double perovskite Ba₂FeWO₆ [#225], Al_Fe, 1 in 4
functional: r2SCAN
DOS within ~0.4 eV of E_F: 0.129 states/eV per atom
electron spin polarization in an energy window around E_F: -96.96 %
total spin moment per cell: 11 μB
maximum site-projected spin moment: 3.626 μB

orthorhombic Cd₂HgSSe₂ [#36]
functional: PBEsol
modulus of rigidity (Hill average): 15.24 GPa
VRH Young's modulus: 41.81 GPa
VRH Poisson's ratio: 0.372
speed of sound (longitudinal, polycrystalline): 3.451 km/s
S-wave velocity of the polycrystalline material: 1.559 km/s

IrGeSe [P-1], neutral Se vacancy, 36-atom cell, from the pure elements
functional: r2SCAN
E_f: 3.65 eV

Rb5AgAs2 [R-3m]
functional: PBEsol
enthalpy of formation: -0.31 eV per atom

orthorhombic Fe₄PdNi₅ [#47]
functional: PBEsol+SOC
magnetic moment per atom: 1.42 μ_B/atom

tetragonal Ta₈Zn(100) slab [#139], 9.6 Å film
functional: r2SCAN+SOC
DOS within ~0.2 eV of E_F: 0.755 states/eV per atom

VGe2 [P6222], (11-20) surface, 4.0 Å film
functional: HSE06
DOS within ~0.2 eV of E_F: 0.462 states/eV per atom

tetragonal Y₄ScAs₅(100) slab [#87], 9.0 Å film
functional: HSE06
VBM depth below vacuum: 4.29 eV

orthorhombic NiAl₂(100) slab [#71], 4.7 Å film
functional: vdW-DF-cx
remark: doubtful: it includes the strain energy of another functional's geometry
surface energy per unit area: 1.94 J m⁻²

rhombohedral Ti₂PtNiSi₂ [#160], Ta_Ti (10-fold site), 1 in 8
functional: PBEsol
ΔE_sub: 1.29 eV

Nb3WMo6 [P21/m], (100) surface, 15.0 Å film
functional: r2SCAN
work function Φ: 3.57 eV

CdHgSSe [Cm], neutral Cd-on-Hg antisite (next to 3 S and 1 Se), 32-atom cell
functional: r2SCAN
calculated widest DOS gap near the Fermi level E_F: 0.375 eV
calculated HOMO-LUMO energy gap ΔE_HL: 0.375 eV

cubic Cs₂MgFeC₆N₆ [#225], neutral Xeᵢ, 32-atom cell, from the pure elements
functional: HSE06
remark: doubtful: it includes the strain energy of another functional's geometry
E_f: 3.46 eV

Mg2C [Fm-3m], (110) surface, 7.7 Å film
functional: SCAN
remark: doubtful: it includes the strain energy of another functional's geometry
surface energy per unit area: 1.49 J m⁻²

thortveitite-type lutetium pyrosilicate, Sc_Lu, 25% Sc
functional: r2SCAN0+SOC
calculated widest DOS gap near the Fermi level E_F: 7.670 eV
calculated HOMO-LUMO energy gap ΔE_HL: 7.670 eV
experimental value: undoped Lu2Si2O7 (C2/m): optical gap 7.15 eV (10 K, exciton peak in synchrotron VUV luminescence excitation)

orthorhombic strontium zinc oxide (SrZnO₂) [#63]
functional: WC
enthalpy of formation: -2.29 eV per atom